crystal & space group & system & functional & remark & result & expt. \\
\hline
rock-salt HfN & Fm-3m & - & SCAN & - & density of states within about 0.2 eV of the Fermi level 0.292 states/eV per atom; mean Fermi velocity 11.29 10⁵ m/s & - \\
β-chromium heminitride & - & - & GGA-PBE & - & density of states within about 0.2 eV of the Fermi level 1.059 states/eV per atom & - \\
indium(III) fluoride (InF$_3$) & Fm$\bar{3}$m, no. 225 & lattice parameters set to BiF$_3$ values & LDA & - & density of states within about 0.2 eV of the Fermi level 0.058 states/eV per atom & - \\
MoLa$_2$SbSe$_2$ & P$\bar{4}$m2, no. 115 & external pressure of 3 GPa & GGA-PBE & - & density of states within about 0.2 eV of the Fermi level 0.770 states/eV per atom & - \\
MoGeSi & I4mm, no. 107 & +0.8% isotropic strain within the (001) plane & GGA-PBEsol & doubtful: the average over energy may be far from the value at the Fermi level itself, and can even change the other way & density of states within about 0.2 eV of the Fermi level 0.117 states/eV per atom & - \\
Ru$_2$Ni & P$\bar{3}$m1, no. 164 & - & LDA & - & density of states within about 0.2 eV of the Fermi level 1.358 states/eV per atom; Drude plasma energy (mean over directions) 7.663 eV; Drude plasma energy (in the basal plane) 8.248 eV; Drude plasma energy (along c) 6.333 eV; resistivity times mean free path, ρλ (mean over directions) 4.227 10⁻¹⁶ Ω m²; resistivity times mean free path, ρλ (in the basal plane) 3.778 10⁻¹⁶ Ω m² & - \\
NbCrN$_2$ & P$\bar{6}$m2, no. 187 & - & r²SCAN & not the ground state & density of states within about 0.2 eV of the Fermi level 0.574 states/eV per atom; mean Fermi velocity 2.709 10⁵ m/s; spin polarisation near the Fermi level 24.26 %; largest spin moment on one atom 1.658 μB & - \\
ordered Sn$_{0.125}$Si$_{0.375}$Ge$_{0.5}$ & Cm, no. 8 & +0.75% isotropic strain within the (100) plane & GFN1-xTB (tight binding) & - & density of states within about 0.2 eV of the Fermi level 0.066 states/eV per atom & - \\
Ru$_3$LaSi$_2$ & P6/mmm, no. 191 & lattice parameters set to ThRu$_3$Si$_2$ values & SCAN & - & density of states within about 0.2 eV of the Fermi level 0.847 states/eV per atom & - \\
SnCuAg$_2$ & Pm, no. 6 & - & GGA-PBE & - & density of states within about 0.2 eV of the Fermi level 0.276 states/eV per atom & - \\
ordered Zr$_{0.5}$Ti$_{0.5}$Si & Pmn2$_1$, no. 31 & -2.4% isotropic strain within the (001) plane & GGA-PBE & - & density of states within about 0.2 eV of the Fermi level 0.309 states/eV per atom; energy relative to the unstrained cell 20.57 meV/atom; mean in-plane stress, positive in tension -8.275 GPa & - \\
RuPt & P4/mmm & -1.6% biaxial strain in the (001) plane & LDA & - & density of states within about 0.2 eV of the Fermi level 1.267 states/eV per atom; mean Fermi velocity 5.090 10⁵ m/s; mean in-plane stress, positive in tension -8.260 GPa & - \\
In$_2$AuAg$_5$ & C222, no. 21 & -1.6% [010] uniaxial strain & LAK & doubtful: the k-mesh, or the interpolation on it, may be too coarse & density of states within about 0.2 eV of the Fermi level 0.291 states/eV per atom & - \\
PdCo & P4/mmm, no. 123 & +2% isotropic strain within the (001) plane & LDA & - & density of states within about 0.2 eV of the Fermi level 1.403 states/eV per atom; mean Fermi velocity 2.956 10⁵ m/s; spin polarisation near the Fermi level -79.81 %; largest spin moment on one atom 1.936 μB & unstrained PdCo (alloy, Fm-3m): ordered moment = 2 μB (for Co, neutron diffuse scattering) \\
Ta$_2$ZrSi$_6$ & C222, no. 21 & ε$_{biax}$ = -2.4% in the (010) plane, all other strains zero & r²SCAN & - & density of states within about 0.2 eV of the Fermi level 0.196 states/eV per atom; mean in-plane stress, positive in tension -12.98 GPa & - \\
AgPtMg$_2$ & P4/mmm, no. 123 & - & TPSS & - & density of states within about 0.2 eV of the Fermi level 0.329 states/eV per atom; mean Fermi velocity 8.011 10⁵ m/s & - \\
face-centered cubic ruthenium metal & - & - & GGA-PBE & - & density of states within about 0.2 eV of the Fermi level 1.057 states/eV per atom; mean Fermi velocity 6.936 10⁵ m/s; shear modulus (Hill average) 189.5 GPa; Young's modulus (Hill average) 472.8 GPa; elastic constant C11 479.8 GPa; elastic constant C12 228.1 GPa & Ru (P63/mmc): shear modulus = 176 GPa, Young's modulus = 412 GPa (approximate) \\
LaLi$_3$ & Fm$\bar{3}$m, no. 225 & - & r²SCAN & - & density of states within about 0.2 eV of the Fermi level 1.118 states/eV per atom; mean Fermi velocity 2.326 10⁵ m/s & - \\
CoPtB$_2$ & Pmn2$_1$, no. 31 & - & r2SCAN+rVV10 & - & density of states within about 0.2 eV of the Fermi level 0.388 states/eV per atom & - \\
ordered Zr$_{0.25}$Hf$_{0.75}$N & Cmmm, no. 65 & - & r²SCAN & - & density of states within about 0.2 eV of the Fermi level 0.294 states/eV per atom & - \\
NiCo$_5$Ti$_4$ & P4/mmm, no. 123 & - & r²SCAN & - & density of states within about 0.2 eV of the Fermi level 0.726 states/eV per atom; spin polarisation near the Fermi level -3.56 %; largest spin moment on one atom 1.617 μB & - \\
Zn$_2$Na & Fd$\bar{3}$m, no. 227 & external pressure of 2.5 GPa & GGA-PBEsol & doubtful & density of states within about 0.2 eV of the Fermi level 0.300 states/eV per atom & - \\
RuCo & R-3m & on the lattice of RuIr & GGA-PBEsol & - & density of states within about 0.2 eV of the Fermi level 1.427 states/eV per atom; mean Fermi velocity 3.110 10⁵ m/s; spin polarisation near the Fermi level -23.06 %; largest spin moment on one atom 1.749 μB; Drude plasma energy (mean over directions) 6.199 eV; Drude plasma energy (in the basal plane) 6.715 eV & - \\
WNbO$_4$ & Cmmm, no. 65 & - & GGA-PBE & doubtful: the average over energy may be far from the value at the Fermi level itself, and can even change the other way & density of states within about 0.2 eV of the Fermi level 0.498 states/eV per atom & - \\
ScVGe4 & F222 & -1% biaxial strain in the (010) plane & GGA-PBE & - & density of states within about 0.2 eV of the Fermi level 0.434 states/eV per atom; energy relative to the unstrained cell 3.343 meV/atom; mean in-plane stress, positive in tension -3.064 GPa & - \\
TiAlGeN & P$\bar{6}$m2, no. 187 & external pressure of 3 GPa & rev-vdW-DF2 & doubtful & density of states within about 0.2 eV of the Fermi level 0.311 states/eV per atom & - \\
Al$_2$CuCo & Fm$\bar{3}$m, no. 225 & - & SCAN & - & density of states within about 0.2 eV of the Fermi level 0.529 states/eV per atom; mean Fermi velocity 5.435 10⁵ m/s & - \\
RuRh & R-3m & -1.5% biaxial strain in the (11-20) plane & r²SCAN & doubtful: the average over energy may be far from the value at the Fermi level itself, and can even change the other way & density of states within about 0.2 eV of the Fermi level 0.971 states/eV per atom & - \\
Cd$_4$S$_2$SeTe & Pmm2, no. 25 & - & r2SCAN+rVV10 & - & density of states within about 0.2 eV of the Fermi level 0.128 states/eV per atom & - \\
ReWSSe$_3$ & P3m1, no. 156 & - & LDA & - & density of states within about 0.2 eV of the Fermi level 0.609 states/eV per atom; largest spin moment on one atom 0.000 μB & - \\
Zr$_2$NSe & P4/mmm, no. 123 & lattice parameters set to Zr$_2$NS values & GGA-PBEsol & - & density of states within about 0.2 eV of the Fermi level 0.536 states/eV per atom; mean Fermi velocity 7.734 10⁵ m/s & - \\
ZrAg5Sn2 & Pmm2 & +1% biaxial strain in the (100) plane & LDA & - & density of states within about 0.2 eV of the Fermi level 0.429 states/eV per atom; energy relative to the unstrained cell 2.079 meV/atom; mean in-plane stress, positive in tension 1.708 GPa & - \\